Simulation summary

When SrSe (Fm-3m) is measured, the volume is 30.23 Å³/atom (diffraction). We ran r2SCAN on rock-salt SrSe and found that its volume is 30.9 Å³/atom. When Sn2GeSi (space group P-4m2) is calculated with r2SCAN, the volume is 27.9 Å³/atom. We ran SevenNet-0 (machine-learned potential) on NbCo2Al (space group P4/mmm) and found that its volume is 13.1 Å³/atom. Experimentally, In (I4/mmm) has a volume of 25.49 Å³/atom (diffraction). When In (space group I4/mmm) is calculated with MACE-MPA-0 (machine-learned potential) (remark: doubtful), the volume is 27.2 Å³/atom. When MoWC (space group Pmn21) is calculated with r2SCAN, the volume is 12.4 Å³/atom. In the lab, LaS (Fm-3m) at ambient pressure shows a volume of 24.24 Å³/atom (diffraction). When rock-salt LaS (at 2 GPa) is calculated with r2SCAN, the volume is 24.9 Å³/atom. We ran AM05 on Sc2PC2 (space group I4/mmm) and found that its volume is 12.4 Å³/atom. When HfNbC2 (space group I4_1/amd) is calculated with PET-OMAD-S (machine-learned potential), the volume is 11.6 Å³/atom.